ordered Ta₀.₅Nb₁.₅Se₃ (#6) (+2% equibiaxial strain in (001)) was studied in DFT-PBEsol, where its mean density of states in a window of roughly ±0.2 eV centred on EF equals 0.452 states/eV per atom, its strain energy equals 6.658 meV atom⁻¹ and its average in-plane normal stress (+ tensile, − compressive) equals 2.793 GPa.
Within hybrid DFT (HSE06), Zr₂Rh₄AlBi (#166) is found to have a computed bandgap of 0.00 eV.
Sn₂Ge₃SiN₈ (#8) (under biaxial strain of +1.5% in the (001) plane, other dimensions fixed) was studied in DFT-PBEsol (remark: without LO-TO splitting), where its ω_max(Γ) equals 826 cm^-1.
Within DFT-PBEsol, RuCo₃Si₄ (#146) (+1% equibiaxial strain in (0001)) is found to have an a-axis lattice constant of 6.382 angstrom, a c of 7.733 angstrom, a crystal density of 7.127 g cm⁻³, an avg. NN distance rNN of 2.307 angstrom, a minimum first-shell distance around Ru of 2.353 angstrom and a largest Ru–ligand distance in the first coordination shell of 2.799 angstrom.
Mn (Im-3m) was studied in DFT-PBEsol, where its average volume per atom equals 10.5 Å³/atom. Experimentally, Mn (I-43m) has a volume of 12.21 Å³/atom (298 K, diffraction).
Within PET-OMat-S (machine-learned potential), Ni₄AuCuSn₂ (#166) (-3.6% equibiaxial strain in (10-10)) is found to have an average volume per atom of 13.9 Å³/atom.
ordered Hf₀.₅Ti₀.₅W₂ (#216) was studied in DFT (r2SCAN), where its average volume per atom equals 17.5 Å³/atom.
Within DFT (r2SCAN), ScGe2InTe5 (P3m1) (remark: doubtful) is found to have a mean density of states in a window of roughly ±0.2 eV centred on EF of 0.109 states/eV per atom.